According to HSE06, orthorhombic GaYCaO4 (Pnma, orthorhombic) has a theoretical energy band gap of 5.65 eV.

At the HSE06 level, Cd5Te4Se (P3m1) shows a theoretical energy band gap of 1.17 eV. As measured, Cd5Te4Se (alloy, F-43m) has a band gap of 1.43 eV (photoluminescence).

According to r²SCAN+rVV10, trigonal Nb8C4Cl7 (P3m1, trigonal) has a theoretical energy band gap of 0.00 eV.

According to r²SCAN, Li3Y4AgSe8 (R-3m) has a theoretical energy band gap of 1.83 eV.

According to r²SCAN+rVV10, orthorhombic BiCu2Ba7 (Cmc2_1, orthorhombic) has a theoretical energy band gap of 0.00 eV.

At the r²SCAN+rVV10 level, orthorhombic Al2Ga2GeSb2Te (P222, orthorhombic) shows a theoretical energy band gap of 0.98 eV.

According to HSE06, cubic Pd3La3Sb4 (I-43d, cubic) has a theoretical energy band gap of 0.00 eV.

At the HSE06 level, cubic CaSiO3 perovskite (Pm-3m, cubic) shows a theoretical energy band gap of 5.85 eV.

According to HSE06, monoclinic CdLaB5O10 (P2_1/c, monoclinic) has a theoretical energy band gap of 6.48 eV.

At the HSE06 level, rhombohedral K3CsSeS (R-3m, rhombohedral) shows a theoretical energy band gap of 2.89 eV.

According to HSE06, orthorhombic Mg4PoSe3 (Pmn2_1, orthorhombic) has a theoretical energy band gap of 2.88 eV.

At the G0W0 with spin-orbit coupling level, triclinic SnAl4In3Zn2MgSbN12 (P1, triclinic) shows a theoretical energy band gap of 2.48 eV.

At the r²SCAN+U+rVV10 level, La2NiO4 (Cmce) shows a theoretical energy band gap of 2.25 eV. In experiments on La2NiO4 (Cmce), the optical gap is 4.0 eV (for charge-transfer excitations, at an unstated temperature).

At the r²SCAN level, Ba12Pd23B (P3m1) shows a theoretical energy band gap of 0.00 eV.

At the r²SCAN0 level, triclinic GaPt8Sr7OF47 (P1, triclinic) shows a theoretical energy band gap of 4.56 eV.

According to HSE06, SrO (P63/mmc) has a theoretical energy band gap of 4.03 eV. Measurements on SrO (Fm-3m) find a band gap of 5.8 eV.

At the HSE06 level, OsSeS (Pca21) shows a theoretical energy band gap of 0.55 eV.

At the HSE06 level, monoclinic Ta2CuO6 (P2_1/c, monoclinic) shows a theoretical energy band gap of 3.45 eV. When Ta2CuO6 (phase not stated) is measured, the band gap is 2.4 eV (approximate).

At the HSE06 level, triclinic V10HfO27 (P1, triclinic) shows a theoretical energy band gap of 2.11 eV.

According to HSE06, tetragonal CaGeAs (P4/nmm, tetragonal) has a theoretical energy band gap of 0.00 eV.

At the HSE06 level, monoclinic Sc2O5Se (P2_1/c, monoclinic) shows a theoretical energy band gap of 5.82 eV.

According to DD-r²SCANH with spin-orbit coupling, monoclinic WTl2O6 (P2/c, monoclinic) has a theoretical energy band gap of 2.70 eV.

According to HSE06, tetragonal SnBr2F2 (I4/mmm, tetragonal) has a theoretical energy band gap of 2.59 eV.

According to HSE06, monoclinic GaRbS2 (C2/c, monoclinic) has a theoretical energy band gap of 3.85 eV.